{"formula": "Ni2Co3Fe3", "sg": "R-3m", "xc": "MACE-MPA-0 (machine-learned potential)", "modulus of rigidity (Hill average) [GPa]": 45.03, "E_VRH [GPa]": 123.7, "elastic modulus C11 [GPa]": 275.6, "elastic modulus C12 [GPa]": 117.4, "elastic modulus C13 [GPa]": 91.06, "elastic modulus C33 [GPa]": 310.4}
{"formula": "FeMgRbCsH6", "sg": "P3m1", "xc": "hybrid DFT (HSE06)", "modulus of rigidity (Hill average) [GPa]": 13.65, "E_VRH [GPa]": 34.08, "mixing enthalpy with respect to P-3m1 Rb2MgFeH6 and P-3m1 Cs2MgFeH6 [meV/atom]": 2.778, "VRH Poisson's ratio": 0.248, "aggregate compressional wave velocity V_P [km s⁻¹]": 3.569, "shear sound speed (polycrystalline) [km s⁻¹]": 2.066}
{"formula": "NiPt2Fe", "sg": "C2/m", "xc": "MACE-MPA-0 (machine-learned potential)", "modulus of rigidity (Hill average) [GPa]": 91.15, "E_VRH [GPa]": 239.9, "elastic modulus C11 [GPa]": 338.3, "elastic modulus C12 [GPa]": 186.9, "elastic modulus C13 [GPa]": 175.6, "elastic modulus C33 [GPa]": 241.2}
{"formula": "Al3Au2AgSc3", "sg": "P31c", "xc": "PET-OMAD-S (machine-learned potential)", "modulus of rigidity (Hill average) [GPa]": 40.76, "E_VRH [GPa]": 107.7, "ω_max(Γ) of the simulation cell [cm^-1]": 299.9, "VRH Poisson's ratio": 0.321, "aggregate compressional wave velocity V_P [km s⁻¹]": 4.601, "shear sound speed (polycrystalline) [km s⁻¹]": 2.364}
{"formula": "HfTiSnS6", "sg": "R3", "xc": "PET-OMat-S+D3(BJ) (machine-learned potential)", "modulus of rigidity (Hill average) [GPa]": 25.58, "E_VRH [GPa]": 64.15, "elastic modulus C11 [GPa]": 123.8, "elastic modulus C12 [GPa]": 39.51, "elastic modulus C13 [GPa]": 15.50, "elastic modulus C33 [GPa]": 50.05}
{"formula": "Hf5ZrC4N2", "sg": "C2/m", "xc": "SevenNet-l3i5 (machine-learned potential)", "modulus of rigidity (Hill average) [GPa]": 142.1, "E_VRH [GPa]": 355.2, "ω_max(Γ) of the simulation cell [cm^-1]": 684.0, "mixing enthalpy with respect to P-3m1 Zr3C2N and P-3m1 Hf3C2N [meV/atom]": 1.492, "VRH Poisson's ratio": 0.250, "aggregate compressional wave velocity V_P [km s⁻¹]": 6.011}
{"formula": "PbSn3MgSe5", "sg": "Cm", "xc": "SevenNet-l3i5 (machine-learned potential)", "modulus of rigidity (Hill average) [GPa]": 20.16, "E_VRH [GPa]": 52.51, "ω_max(Γ) of the simulation cell [cm^-1]": 192.5, "mixing enthalpy with respect to C2/m MgPb4Se5 and C2/m MgSn4Se5 [meV/atom]": 1.289, "VRH Poisson's ratio": 0.302, "aggregate compressional wave velocity V_P [km s⁻¹]": 3.437}
{"formula": "cubic TiSrO3", "sg": "Pm-3m", "experiment": "shear modulus 117 GPa (cubic perovskite), Young's modulus 285 GPa, C11 311.6 GPa (cubic perovskite, single crystal, 295 K, resonant ultrasound spectroscopy), C12 102.5 GPa (cubic, single crystal), C44 123.6 GPa (cubic, single crystal), Poisson's ratio 0.24", "xc": "AM05", "modulus of rigidity (Hill average) [GPa]": 120.7, "E_VRH [GPa]": 297.6, "elastic modulus C11 [GPa]": 352.6, "elastic modulus C12 [GPa]": 102.6, "elastic modulus C44 [GPa]": 117.9, "VRH Poisson's ratio": 0.233}